Simulation summary

rhombohedral In2AlGaO6 [R3, #146] by LDA => directional harmonic mean hole mass ⟨1/mh*⟩⁻¹ 1.673 m₀
trigonal InSbCl3I3 [P3, #143] by MACE-MPA-0+D3(BJ) (machine-learned potential) => elastic stiffness c11 26.08 GPa, elastic stiffness c12 9.81 GPa, elastic stiffness c13 2.53 GPa, elastic stiffness c33 9.03 GPa, elastic stiffness c44 0.02 GPa
monoclinic ZrGeSiO6 [P2, #3] by rigid-ion Morse (force field) => minimum optical phonon frequency ω_min at the Γ point (imaginary modes negative) -38.96 1/cm
ZrPtSi2 [Pmc21] by PET-OMAD-S (machine-learned potential) => bulk elastic modulus 146 GPa
anatase-type ZrO2 [I41/amd] by PET-OMAD-S (machine-learned potential) => volume 14 Å3/atom; vs measured: ZrO2 (P21/c): volume = 11.74 Å³/atom (diffraction)
monoclinic InLiO [C2/m, #12] by r²SCAN => minimum distance from In to its nearest neighbors 2.058 angstrom, distance from In to its farthest first-shell neighbor 2.804 angstrom
orthorhombic YSc3Al2N6 [Pmm2, #25] by PBE => crystal density 4.473 g/cc, avg. NN distance rNN 2.154 angstrom, cell length a 3.125 angstrom, b lattice parameter 4.577 angstrom, c lattice constant 9.389 angstrom, average Al-site bond length (6 nearest neighbors) 2.178 angstrom
monoclinic PtNiSi [Pm, #6] by r²SCAN => mean density of states in a window of roughly ±0.2 eV centred on EF 0.216 states/eV per atom
rhombohedral BaTiO3 [R3m] by SevenNet-l3i5 (machine-learned potential) => volume 14 Å3/atom; vs measured: volume = 12.84 Å³/atom (diffraction)
cubic Ba [Im-3m, #229] by r²SCAN => volume 65 Å3/atom; vs measured: volume = 62.50 Å³/atom (5 K, diffraction)
Sb2Se3 [Pnma] by revTPSS (remark: doubtful: the k-points may have missed a band edge, or a crossing of bands) => theoretical electronic band gap 0.9 eV; vs measured: band gap = 1.2 eV (300 K)
Ca2Cr2O5 [Pbam] by r²SCAN (remark: not the ground state; doubtful: the gap is so narrow that the bands may be crossed or inverted) => theoretical electronic band gap 0.1 eV